Calculations on HfLiZn (P-6m2, No. 187) with LDA yield an energy of formation of -0.01 eV per atom. Calculations on YTaN2O (Pmc21, No. 26) with PBEsol (remark: without LO-TO splitting) yield a top optical phonon of 917 cm⁻¹. Calculations on CrFeCoSn (F-43m, No. 216) with r2SCAN (remark: doubtful: the cells may be in different spin or electronic states, so their differences needn't come from the stated change; without LO-TO splitting) yield a top optical phonon of 262 cm⁻¹. With r2SCAN, we obtain for TaSnSi2CGe3 (Cm, No. 8) a density of 5.829 g/cm³, a mean distance to the nearest neighbour of 2.197 Å, a lattice constant a of 12.77 Å, a lattice constant b of 3.836 Å, a lattice constant c of 6.939 Å and a β of the conventional cell of 100.9 °. As measured, GaAl2N3 (alloy, P63mc) has a band gap of 4.87 eV (film, optical transmittance and reflectance). Calculations on GaAl2N3 (Imm2) with GW (G₀W₀@r²SCAN) yield a computed band gap of 4.79 eV. Calculations on Sr2SSe (P4/mmm, No. 123) with r²SCAN-L yield a volume of 29.0 Å³ per atom. Measurements on Ga0.2In0.8N (alloy, P63mc) find a band gap of 0.98 eV (film, 10 K, photoluminescence). With r2SCAN, we obtain for In4GaN5 (I-4, No. 82) a computed band gap of 0.19 eV. With MACE-MPA-0 (machine-learned potential), we obtain for MoGaB4 (P6/mmm) an elastic constant C44 of 31.92 GPa, a Poisson's ratio (Hill average) of 0.245, a longitudinal speed of sound in a polycrystal of 6.399 km/s, a transverse speed of sound in a polycrystal of 3.719 km/s and an elastic Debye temperature of 569.3 K. Calculations on chalcopyrite cadmium silicon arsenide (I-42d, No. 122) with r2SCAN yield a shear modulus (Hill average) of 34.87 GPa, a Young's modulus (Hill average) of 89.50 GPa, an elastic constant C11 of 105.5 GPa, an elastic constant C12 of 49.82 GPa, an elastic constant C13 of 55.26 GPa and an elastic constant C33 of 89.36 GPa. With r2SCAN, we obtain for SrPbSn2O6 (R3) (-1.6% uniaxial strain along [0001]) (remark: without LO-TO splitting) a top optical phonon of 612 cm⁻¹. With PET-OMat-S (machine-learned potential), we obtain for Ru7Al (Fm-3m, No. 225) a lowest optical phonon at the zone centre (negative if imaginary) of -61.25 cm⁻¹. Calculations on Pt8Ag (I4/mmm, No. 139) with HSE12s yield a density of states within about 0.4 eV of the Fermi level of 0.820 states/eV per atom. When BaWO4 (I41/a) is measured, the refractive index is 1.84 (tetragonal, at 1064 nm). With G0W0+BSE, we obtain for tetragonal barium tungstate a binding energy of the lowest direct exciton of 2.322 eV, an energy of the lowest bright exciton of 5.250 eV and a refractive index at 589 nm with excitons of 1.828. With PBEsol+D3(BJ), we obtain for Rb4TeHI (I4mm, No. 107) a hole mass (harmonic mean over directions) of 1.060 m_e. Measurements on unstrained LaNi2P2 (I4/mmm) find a resistivity of 152 μΩ cm (polycrystal, 300 K, four-probe ac). Calculations on LaNi2P2 (I4/mmm, No. 139) (+1% isotropic strain within the (001) plane) with r2SCAN yield a resistivity at 300 K of 33.1 μΩ cm. Calculations on ZnTaVO6 (P1, No. 1) with HSE12 yield a computed smallest direct gap of 4.647 eV. Calculations on hexagonal tungsten carbide (P-6m2, No. 187) (+2.4% [0001] uniaxial strain) with rev-vdW-DF2 yield a lowest optical phonon at the zone centre (negative if imaginary) of 535.6 cm⁻¹. Calculations on Mg2Sc6N (Fm-3m) with LDA yield a volume of 19.8 Å³ per atom. Calculations on SrCa2As2 (P-3m1, No. 164) (+1.2% isotropic strain within the (0001) plane) with PET-OMat-S (machine-learned potential) yield an energy relative to the unstrained cell of 1.841 meV/atom and a mean in-plane stress, positive in tension of 0.778 GPa. Calculations on HfPtGa (P63/mmc) with PBEsol yield a lowest optical phonon at the zone centre (negative if imaginary) of 52.84 cm⁻¹. With r2SCAN, we obtain for TaAl2 (P4/nmm, No. 129) an energy of formation of 0.27 eV per atom. With HSE06@PBE, we obtain for MgCdSSe (P3m1, No. 156) (under 3 GPa pressure) a computed smallest direct gap of 2.838 eV. Calculations on LiCaYF6 (P3, No. 143) with PBEsol yield a static permittivity of 12.5. When SiO2 (P3221) is measured, the volume is 12.55 Å³/atom (diffraction). With non-SCC DFTB (tight binding), we obtain for α-quartz silica a volume of 12.3 Å³ per atom. With rMS-RPBEl, we obtain for MnIr3 (Pm-3m, No. 221) a volume of 13.5 Å³ per atom. Calculations on Ca2YAgSe4 (P2/m, No. 10) with PBEsol yield an elastic Debye temperature of 272.2 K. With PBEsol, we obtain for Nb8CuAg3 (I4mm, No. 107) a longitudinal speed of sound in a polycrystal of 4.788 km/s, a transverse speed of sound in a polycrystal of 1.798 km/s and an elastic Debye temperature of 236.6 K. With PBEsol, we obtain for GeC (R-3m) (-1.5% biaxial strain in the (0001) plane, other dimensions held) an energy relative to the unstrained cell of 8.292 meV/atom and a mean in-plane stress, positive in tension of -7.348 GPa. With r2SCAN, we obtain for Zr2Mo3Al (R-3m, No. 166) (at the lattice parameters of Zr2V3Al) a density of states within about 0.2 eV of the Fermi level of 0.738 states/eV per atom, a Drude plasma energy (mean over directions) of 5.341 eV, a Drude plasma energy (in the basal plane) of 5.966 eV, a resistivity times mean free path, ρλ (mean over directions) of 9.613 10⁻¹⁶ Ω m² and a resistivity times mean free path, ρλ (in the basal plane) of 7.765 10⁻¹⁶ Ω m². Calculations on Cu2Zn3O5 (R3m, No. 160) with PBEsol yield an energy of formation of -1.02 eV per atom. With LDA, we obtain for Hf3TiPd2 (P4mm, No. 99) (-1.6% isotropic strain within the (001) plane) a density of states within about 0.2 eV of the Fermi level of 0.675 states/eV per atom, an energy relative to the unstrained cell of 3.453 meV/atom and a mean in-plane stress, positive in tension of -1.871 GPa. Calculations on BaPbTe2 (R-3m, No. 166) (at the lattice parameters of SrPbTe2) with rSCAN yield a computed smallest direct gap of 1.988 eV.